Simulation summary

Task: estimate the DFT-PBE result for Ta3Zr2NbSn2 in Pm.
Answer: computed band-gap energy 0.00 eV

Q: What does DFT-PBE give for the (11-20) surface of L11 CuNi in R-3m (5.0 Å film)?
A: The computed band-gap energy is 0.00 eV.

Task: estimate the rev-vdW-DF2 result for a two-dimensional crystal of PtSSe in P3m1 (N = 3 layers) (remark: doubtful: the gap is so narrow that the bands may be crossed or inverted).
Answer: computed band-gap energy 0.08 eV

Q: What does DFT-PBE give for Sn2GePb in P3m1?
A: The computed band-gap energy is 0.00 eV.

Q: What does SCAN give for InN in F-43m?
A: The computed band-gap energy is 0.00 eV.
Measurements on it find a band gap of 0.61 eV (zincblende, direct).

Task: estimate the DFT-PBE result for the (111) surface plane of PdSe2 in Pa-3 (d_slab = 3.6 Å).
Answer: computed band-gap energy 0.00 eV
Experiment gives bulk PdSe2 (layered pentagonal, Pbca) a band gap of 0.5 eV (optical transmission and reflection).

Task: estimate the DFT-PBEsol result for HfZrTi2O8 in P1.
Answer: computed band-gap energy 2.56 eV

Task: estimate the PW91 result for the (100) surface of alpha-PbO2-type SnO2 in Pbcn (4.8 Å film).
Answer: computed band-gap energy 1.24 eV
In experiments on SnO2 (Pbcn), the band gap is 3.79 eV (film, (100) face, optical transmittance).

Q: What does PBE+D3(BJ) give for the (110) surface of CaHF in F-43m (9.5 Å film)?
A: The computed band-gap energy is 4.23 eV.

Q: What does DFT-PBEsol give for the (110) surface plane of GaTaO4 in I41/amd (d_slab = 4.5 Å)?
A: The computed band-gap energy is 2.54 eV.
Measurements on bulk GaTaO4 (P2/c) find a band gap of 4.61 eV (powder, diffuse reflectance).

Task: estimate the DFT-HSE06 result for ScAlN2 in Pna21.
Answer: computed band-gap energy 4.33 eV

Task: estimate the HSE06@PBE result for the (010) surface plane of Cd2HgSTe2 in Imm2 (d_slab = 8.9 Å).
Answer: computed band-gap energy 1.43 eV

Q: What does DFT-PBE give for the (11-20) surface plane of GaAl2AsSb2 in P3m1 (d_slab = 6.4 Å)?
A: The computed band-gap energy is 0.19 eV.

Q: What does HSE06@PBE give for WMoO6 in Pmn21?
A: The computed band-gap energy is 2.84 eV.

Q: What does DFT-PBEsol give for the (010) surface plane of Si2N2O in Cmc21 (d_slab = 11.1 Å)?
A: The computed band-gap energy is 3.09 eV.

Task: estimate the HSE06@PBE result for CdZn2O3 in R3.
Answer: computed band-gap energy 1.79 eV